Computed values

## Cd6LaY [P4/mmm], 1 + 1 superlattice
HISS results
V/N: 24.1 Å^3/atom

## Sc4As2BiSb [R-3m], 2 + 2 superlattice
vdW-DF3-opt2 results
calculated band gap E_g: 0.00 eV

## TaIrRhZn [I-4m2]
DFT (PBEsol) results
enthalpy of formation: -0.58 eV atom⁻¹

## GaNiPdPt [Pmmm]
HISS results
calculated band gap E_g: 0.00 eV

## HfZrCu2SnSiP2 [P-4m2], 2 + 2 superlattice
MS1 results
remark: doubtful: it includes the strain energy of another functional's geometry
enthalpy of formation: -0.53 eV atom⁻¹

## AlCo2GaMn2Pt2 [Pmn21], 2 + 2 superlattice
r2SCAN meta-GGA results
total magnetic moment per atom: 1.26 μB/atom

## Ga2NiRuSc2 [Pmma], 1 + 1 superlattice
DFT (PBEsol) results
V/N: 15.4 Å^3/atom

## Ru3P2 [P-3m1]
DFT-LDA results
enthalpy of formation: -0.55 eV atom⁻¹

## PdPt4V [C2/m]
HSE06 hybrid DFT results
density of states N(E) averaged over approximately E_F ± 0.4 eV: 0.741 states/eV per atom

## H8Lu2Sr [P4/mmm]
SOGGA results
enthalpy of formation: -0.37 eV atom⁻¹

## CaCs2MgSb2 [P-4m2]
DFT (PBEsol) results
elastic stiffness c33: 28.17 GPa
elastic stiffness c44: 6.85 GPa
Γ-point frequency of the computational cell's topmost phonon branch: 214.5 1/cm
polycrystalline Poisson's ratio ν (Hill average): 0.267
longitudinal wave speed c_L in a polycrystal: 2.857 km s⁻¹
shear sound speed (polycrystalline): 1.611 km s⁻¹

## FeO2Sr [Cmcm]
SCAN+rVV10 results
highest spin magnetic moment among all atomic sites: 3.593 μB
experiment: FeO2Sr (P4/mmm): ordered moment 3.6 μB (for Fe, at 10 K, by neutron diffraction, on a powder)

## LaCePt8 [P4/nmm], 2 + 2 superlattice
DFT (PBEsol) results
enthalpy of formation: -0.50 eV atom⁻¹

## HNbS2, ultrathin sheet, two layers, parallel, S over S
r2SCAN+D3(BJ) results
electron affinity χ: 4.35 eV

## ZrI2Cl [Ama2]
optPBE-vdW results
remark: doubtful: it includes the strain energy of another functional's geometry
enthalpy of formation: -1.53 eV atom⁻¹

## Hf2AgN [P63/mmc]
HSE06 hybrid DFT results
V/N: 16.2 Å^3/atom